Calculated properties

Within DFT (PBEsol), wakefieldite (yttrium vanadate) (-2% biaxial strain in the (100) plane) is found to have a cell volume per atom of 12.7 Å^3/atom. In the lab, unstrained YVO4 (I41/amd) shows a volume of 13.28 Å³/atom (diffraction).
Within DFT (r2SCAN), manganese monogermanide (MnGe) (P2_13) is found to have a density of states within about 0.2 eV of the Fermi energy of 0.412 states/eV per atom, a spin polarization P close to the Fermi level of -13.92 % and a maximum local spin moment of 2.521 μ_B. As measured, it has an ordered moment of 1.81 μB (for Mn, in a model of a helix of constant moment, at 1.8 K, by neutron diffraction, on a powder).
Within hybrid DFT (HSE06), La2CuP2O (C2/m) is found to have a calculated lowest direct bandgap of 0.501 eV.
Lu2Si2Zn (Immm) was studied in DFT (PBEsol), where its enthalpy of formation equals -0.66 eV atom⁻¹.
Al2O5Pb2 (Immm) was studied in DFT (r2SCAN), where its calculated electronic band gap equals 2.31 eV.
BaNaTe3Y (Cmcm) (on the lattice of BaYAgTe3) was studied in TASK, where its calculated lowest direct bandgap equals 2.025 eV.
CH4N2Se (P-42_1m) (+2% biaxial strain in the (001) plane) was studied in r²SCAN+D3(BJ) (remark: doubtful), where its hole effective mass mh* harmonically averaged over directions equals 2.307 m_0.
ZnSc4As4S (R3m) (-1.5% uniaxial strain along [11-20], other dimensions held) was studied in DFT (PBEsol) (remark: doubtful), where its electron effective mass equals 2.95 m_0.
Within DFT (LDA), β-indium(II) selenide (P6_3/mmc) (+1% uniaxial strain along [0001]) is found to have a calculated electronic band gap of 0.29 eV. Experimentally, InSe (P63/mmc) has a band gap of 1.34 eV (as the energy of the lowest free exciton, at 17 K, by optical absorption, on a single crystal).
FeMnO7Sr3 (Cmmm) was studied in DFT (PBEsol), where its enthalpy of formation equals -2.35 eV atom⁻¹.
Ti4MnAg3 (P4/mmm) was studied in DFT (LDA), where its net spin moment equals 0.00 μ_B/atom.
Li2Ni2O6Te (C2/m) was studied in hybrid DFT (HSE06) (remark: not the ground state; doubtful: it includes the strain energy of another functional's geometry), where its enthalpy of formation equals -1.55 eV atom⁻¹.
Within DFT (r2SCAN), HfTiP (P-62m) (+0.5% uniaxial strain along [11-20]) is found to have a strain averaged over the two transverse directions of -0.131 %.
Within DFT (PBEsol), MgPb4SSe4 (I4/m) (at 3 GPa) is found to have a hole effective mass mh* harmonically averaged over directions of 0.156 m_0.
Within DFT (r2SCAN), ordered CaSi0.25Ge0.75 (Cm) (on the lattice of Sr4SiGe3) is found to have a density of states within about 0.2 eV of the Fermi energy of 0.376 states/eV per atom, a shear modulus (VRH average) of 24.05 GPa, a Young's modulus (Voigt–Reuss–Hill average) of 53.93 GPa, a ν_VRH of 0.121, a polycrystalline longitudinal sound velocity of 4.342 km/s and a transverse sound velocity vt of the polycrystalline aggregate of 2.850 km/s.
PbCd4S3Se2 (C2/m) was studied in hybrid DFT (HSE06), where its calculated electronic band gap equals 1.02 eV.
A two-dimensional structure of GST-124 (GeSb2Te4) was studied in DFT (LDA) (remark: doubtful), where its EA equals 4.90 eV.
Within hybrid DFT (HSE06), K2SI3Br3 (Fmm2) (+0.8% biaxial strain in the (001) plane) is found to have a calculated electronic band gap of 1.52 eV.
Within DD-RSH-CAM, F6MgMn (P312) is found to have a maximum local spin moment of 3.101 μ_B.
Within MEAM (force field), CoCr8 (I4/mmm) (-2.4% uniaxial strain along [100]) is found to have a cell volume per atom of 11.6 Å^3/atom.
Within OFR2, MgPtRh6 (C2/m) (remark: doubtful: it includes the strain energy of another functional's geometry) is found to have an enthalpy of formation of -0.11 eV atom⁻¹.
ludlamite (Fe3H8O12P2) was studied in r²SCAN+rVV10, where its net spin moment equals 0.48 μ_B/atom.
Ga7AlS8 (P3m1) was studied in DFT (LDA), where its hole effective mass mh* harmonically averaged over directions equals 0.587 m_0.
La2Ni4CuSi3 (P-4m2) (-1.5% biaxial strain in the (110) plane, other dimensions held) was studied in DFT (r2SCAN), where its R(589 nm) equals 52.46 %, its refractive index at a wavelength of 589 nm equals 2.670, its Im(ñ) at 589 nm equals 2.999, its refractive index at a wavelength of 193 nm equals 1.691 and its Im(ñ) at 193 nm equals 2.013.